DFT results

Compound, Symmetry, Case, Method, Remark, Result, observed
Ti2MoVN4, No. 156, -, MACE-MPA-0 (machine-learned potential), -, bulk modulus B 353 GPa, -
Mg2V2O7, P-1, +0.8% uniaxial strain along [100], r²SCAN, -, static ε_r 11.9, "unstrained Mg2V2O7 (P-1): static permittivity 10.5 (polycrystal, microwave dielectric measurement)"
MnCoP4, No. 10, -, r²SCAN, -, DOS within ~0.2 eV of E_F 0.146 states/eV per atom; spin polarization around the Fermi energy -36.09 %; largest single-site spin moment (m_max) 0.706 Bohr magnetons, -
antifluorite K2S, -, -, GW (G0W0 from LDA), -, computed band gap 4.13 eV, -
VMoN, Imma, -, HSEsol, -, computed band gap 0.00 eV, -
Mg2BiN3, No. 36, -, GGA-PBEsol, -, volume per atom 14.4 A^3/atom, -
ScCu2NiB, No. 123, -, r²SCAN, -, ΔE_f -0.18 eV/atom, -
CrWMo2Pt8, I4/mmm, -, BLYP, -, DOS within ~0.4 eV of E_F 0.774 states/eV per atom; spin polarization around the Fermi energy 4.38 %; largest single-site spin moment (m_max) 1.400 Bohr magnetons, -
BaTa2O6, No. 123, -, GGA-PBEsol, -, C33 391.4 GPa; C44 58.87 GPa; Poisson's ratio (Voigt–Reuss–Hill average) 0.299; v_L (polycrystal) 6.596 km s⁻¹; transverse sound velocity v_t of the polycrystalline aggregate 3.530 km s⁻¹; Θ_D (elastic) 486.2 K, -
AgCuGa, P-6m2, -, r²SCAN, -, ΔE_f 0.03 eV/atom, -
ZrReS2Te2, No. 156, -, r²SCAN+rVV10, -, ΔE_f -0.65 eV/atom, -
Ga3ScO6, No. 148, -, BEEF-vdW, -, ΔE_f -2.16 eV/atom, -
SrY3Zn2, No. 123, -, GGA-PBEsol, -, "ab-plane ρ × λ 12.02 10⁻¹⁶ Ω m²; bulk resistivity × MFP, c direction 39.20 10⁻¹⁶ Ω m²; Poisson's ratio (Voigt–Reuss–Hill average) 0.243; v_L (polycrystal) 3.827 km s⁻¹; transverse sound velocity v_t of the polycrystalline aggregate 2.230 km s⁻¹; Θ_D (elastic) 244.6 K", -
Pd3Se2, No. 155, at 10 GPa, HSEsol, -, computed band gap 0.00 eV, -
Na2N3I, No. 127, -, revM06, -, computed band gap 5.70 eV, -
MgLu2Zn, P4/mmm, -, r²SCAN, -, ΔE_f -0.22 eV/atom, -
MgZr2Rh, No. 99, at 4.5 GPa, GGA-PBEsol, without LO-TO splitting, ω_max(Γ) 305 cm⁻¹, -
Sr3ZnMg3Si2, No. 189, -, HSE, -, DOS within ~0.2 eV of E_F 0.589 states/eV per atom, -
Hf4AlAsN2, P-6m2, -, HSE, -, computed band gap 0.00 eV, -
Ti3InO, No. 221, -, GGA-PBEsol, -, volume per atom 14.3 A^3/atom, -
YCuNiB2C, No. 119, -, GGA-PBEsol, -, DOS within ~0.2 eV of E_F 0.480 states/eV per atom; Hill-averaged shear modulus G_H 79.00 GPa; Hill Young's modulus E_H 207.0 GPa; C11 276.8 GPa; C12 154.8 GPa; C13 118.4 GPa, -
NaAsS2, No. 6, -, PET-OMat-S (machine-learned potential), -, bulk modulus B 22 GPa, -
Cu2In2S3O, No. 8, -, GGA-PBEsol, -, volume per atom 19.9 A^3/atom, -
Fr2CsK3Br6, No. 12, -, r²SCAN, -, "lowest q = 0 optical phonon frequency ν_opt (minus sign if imaginary) 33.50 cm⁻¹; relative permittivity ε_r (electronic contribution, averaged over directions) 2.507; zero-frequency electronic refractive index (directional average) 1.583", -